AgCoRhF6 [P312]
functional: PBEsol+U
largest single-site spin moment (m_max): 2.717 μB

Sr3Rh7Cu2 [R-3m], at 5 GPa
functional: r2SCAN
V/N: 17 Å³/atom

KClF6 [R-3m], under biaxial strain of +0.8% in the (11-20) plane
functional: DSH
calculated E_gap: 7.1 eV

Mn4FeNi3 [Pmmm]
functional: vdW-DF2
magnetic moment per atom: 2.0 μB/atom

Pt2Au3 [R-3m], 8 GPa
functional: r2SCAN
V/N: 16 Å³/atom

Sr2LiAuP2 [Pmm2]
functional: PBEsol
remark: without LO-TO splitting
highest-frequency Γ mode without LO–TO splitting: 450 cm^-1

Ag2Zn3Ga3 [R32]
functional: SG4
V/N: 16 Å³/atom

ordered In0.5Ga0.5N [Cmmm]
functional: mBEEF
remark: doubtful: it includes the strain energy of another functional's geometry
E_f: 1.3 eV atom⁻¹

Au7Al3 [C2/m]
functional: PBEsol
N(E) within ~0.2 eV of EF: 0.243 states/eV per atom

Hf4Fe3Pt [P4/mmm]
functional: HSE06
calculated E_gap: 0.0 eV

Na5InF8 [R-3m], starting from the R-3m structure
functional: HSE06
V/N: 15 Å³/atom

HfZrCN [P4mm]
functional: optB86b-vdW
optical reflectivity at a wavelength of 589 nm: 33.26 %
n at 589 nm: 1.712
imaginary refractive index (589 nm): 1.705
n at 193 nm: 2.223
imaginary refractive index (193 nm): 1.887

CuFe8Pt [Cmmm]
functional: PBEsol
density ρ: 10.12 g cm⁻³
mean nearest-neighbour distance: 2.420 Å
cell length a: 4.017 Å
b-axis lattice constant: 20.11 Å
c-axis lattice parameter: 2.866 Å
Cu-site bond length averaged over the 8 nearest neighbours: 2.504 Å

LaCu3Al2 [P6/mmm]
functional: vdW-DF-cx
bulk modulus K: 96 GPa

GeClF3 [Cmc2_1], 3 GPa
functional: LDA
remark: doubtful
hole eff. mass (directional harmonic avg.): 2.050 mₑ

TaPd2Au [I4/mmm]
functional: PET-OMat-S (machine-learned potential)
V/N: 16 Å³/atom

W3S2Se2Te2 [P3m1], P3m1 chemical order, 4% hetero-pairs
functional: GW (G0W0@r²SCAN)
calculated E_gap: 0.7 eV

NiSe2 [Pbca]
functional: optB86b-vdW
remark: doubtful: it includes the strain energy of another functional's geometry
E_f: -0.3 eV atom⁻¹
measured: NiSe2 (Pa-3): formation enthalpy -115.5 kJ/mol (298.15 K, direct reaction calorimetry)

U2Pt2Sn [P4/mbm]
functional: HSE06
N(E) within ~0.2 eV of EF: 0.439 states/eV per atom
spin polarization near EF: 11.83 %
largest single-site spin moment (m_max): 1.965 μB

BaSrMgH6 [P3m1]
functional: N12
bulk modulus K: 43 GPa

ZrTe [P-6m2], -1.5% uniaxial strain along [1-100]
functional: PBEsol
V/N: 23 Å³/atom
measured: unstrained ZrTe (P-6m2): volume 23.68 Å³/atom (diffraction)

BaTi2O5 [C2/m], +3.38% [100]/[010] shear strain
functional: SevenNet-l3i5 (machine-learned potential)
strain energy Es: 1.660 meV atom⁻¹
τ: 2.425 GPa

Ba2AgHg4Sb3 [P-4m2]
functional: HSE06
remark: doubtful
N(E) within ~0.2 eV of EF: 0.248 states/eV per atom

MoRu4Al3 [P4/mmm]
functional: HISS
bulk modulus K: 267 GPa